## face-centered cubic strontium, non-spin-polarized
r2SCAN+rVV10 results
formation enthalpy: 0.0 eV per atom

## cubic Eu3AsBr3 in Pm-3m
r2SCAN+rVV10 results
formation enthalpy: -2.0 eV per atom

## CsAlGe3O8 in P-1
DFT-r2SCAN results
formation enthalpy: -2.1 eV per atom

## intermetallic Ti<sub>6</sub>Ni<sub>7</sub> in R-3m, rhombohedral
DFT-r2SCAN results
formation enthalpy: -0.4 eV per atom

## AuIF<sub>8</sub> in P-1, triclinic
r2SCAN+D4 results
formation enthalpy: -1.4 eV per atom

## Ti2VO5 in Cmcm
r2SCAN+U results
formation enthalpy: -3.0 eV per atom

## sodium octafluoroprotactinate(V) in I4/mmm, tetragonal
DFT-r2SCAN results
formation enthalpy: -3.6 eV per atom

## intermetallic Cs<sub>2</sub>HgSn in P-62m, hexagonal
r2SCAN+rVV10 results
formation enthalpy: -0.2 eV per atom

## intermetallic V<sub>5</sub>Co<sub>2</sub>Ir in P-4m2, tetragonal
DFT-r2SCAN results
formation enthalpy: -0.3 eV per atom

## rhodium boride (Rh<sub>2</sub>B) in Pnma, orthorhombic
DFT-r2SCAN results
formation enthalpy: -0.2 eV per atom

## potassium hexafluoronickelate in Fm-3m, cubic
DFT-r2SCAN results
formation enthalpy: -2.5 eV per atom
measured: formation enthalpy -1963 kJ/mol (at 298 K, by solution calorimetry)

## HClO in R-3
r2SCAN+D4 results
formation enthalpy: -0.4 eV per atom

## lithium europium arsenide (LiEuAs) in Pnma, orthorhombic
r2SCAN+rVV10 results
formation enthalpy: -1.2 eV per atom

## intermetallic Re<sub>2</sub>CoOs<sub>4</sub>Ir in Amm2, orthorhombic
DFT-r2SCAN results
formation enthalpy: -0.1 eV per atom

## potassium hexachlorotantalate(V) in P312, trigonal
DFT-r2SCAN results
formation enthalpy: -1.8 eV per atom

## manganese germanium diphosphide chalcopyrite
DFT-PBE results
formation enthalpy: -0.1 eV per atom

## V2O3F in Amm2
r2SCANh results
formation enthalpy: -2.9 eV per atom

## MnFeOF<sub>3</sub> in P-1, triclinic
r2SCAN+U results
formation enthalpy: -2.4 eV per atom

## iron diantimonide in Pnnm, orthorhombic
DFT-r2SCAN results
formation enthalpy: 0.1 eV per atom
measured: formation enthalpy -15.1 kJ/mol (298 K)

## vanadium rhenium oxide (VReO<sub>6</sub>) in P1, triclinic
r2SCAN+rVV10 results
formation enthalpy: -2.0 eV per atom

## cadmium chromium vanadium oxide (Cd<sub>2</sub>CrVO<sub>6</sub>) in P2<sub>1</sub>/c, monoclinic
r2SCAN+U results
formation enthalpy: -1.9 eV per atom

## cesium nitrite in Cm, monoclinic
r2SCAN+rVV10 results
formation enthalpy: -1.0 eV per atom
measured: CsNO2 (Pm-3m): formation enthalpy -85 kcal/mol (298 K)

## RbMn3CrO8 in R-3m
r2SCAN+rVV10 results
formation enthalpy: -2.2 eV per atom

## calcium rhenium technetium oxide (Ca<sub>2</sub>ReTcO<sub>6</sub>) in P2<sub>1</sub>/c, monoclinic
DFT-r2SCAN results
formation enthalpy: -2.4 eV per atom

## La8Sb3I8 in P-3m1
DFT-r2SCAN results
formation enthalpy: -1.5 eV per atom

## YPoCl in Pmmn
r2SCAN+rVV10 results
formation enthalpy: -1.9 eV per atom

## intermetallic SmAuIn in P-62m, hexagonal
DFT-r2SCAN results
formation enthalpy: -0.9 eV per atom

## barium antimonide (Ba<sub>3</sub>Sb) in Pm-3m, cubic
DFT-PBE results
formation enthalpy: -0.5 eV per atom

## Ti5FeGe2 in Cmcm
DFT-PBEsol results
formation enthalpy: -0.5 eV per atom

## ThO2 in P42/mnm
DFT-r2SCAN results
formation enthalpy: -4.0 eV per atom
measured: ThO2 (fluorite, Fm-3m): formation enthalpy -293 kcal/mol, or -4.24 eV/atom (298 K)

## Cs2Zn2BeSe4 in Ibam
r2SCAN+rVV10 results
formation enthalpy: -1.1 eV per atom

## Ca3ZnN4 in P4/nmm
DFT-r2SCAN results
formation enthalpy: -0.7 eV per atom